DFT results

* BaHfNbO6Pb (P4/nmm, no. 129): DFT (r2SCAN) volume 14 Å³/atom
* C5W3Zr3 (Cm, no. 8), (001) in-plane biaxial strain of +1%: DFT-PBEsol volume 12 Å³/atom
* ScHfFeGe2 (C2/m): DFT-PBEsol volume 16 Å³/atom
* Au2CoSn (F-43m, no. 216): DFT-PBEsol volume 17 Å³/atom
* germanium(IV) selenide (C2/c, no. 15): DFT (r2SCAN) volume 28 Å³/atom
* Fe6GeIn (P4/mmm, no. 123): MACE-MPA-0 (machine-learned potential) volume 13 Å³/atom
* MgHg2Zn2Te5 (C222): DFT (r2SCAN) volume 32 Å³/atom
* AsPSe8Ti2 (C2/m, no. 12): r2SCAN+D3(BJ) volume 22 Å³/atom
* F2H3NOSSi (P-1, no. 2), at p = 0.5 GPa: rVV10 volume 13 Å³/atom
* BeSe7TeZn7 (P3m1, no. 156): DFT (r2SCAN) volume 23 Å³/atom
* CuSe2Sr (Cmcm, no. 63), (001) in-plane biaxial strain of -2.4%: SevenNet-l3i5 (machine-learned potential) volume 26 Å³/atom
* B4Ta3 (Immm, no. 71), (001) in-plane biaxial strain of +2.4%: DFT-PBEsol volume 11 Å³/atom; vs experimental value: unstrained B4Ta3 (Immm): volume 10.30 Å³/atom (diffraction)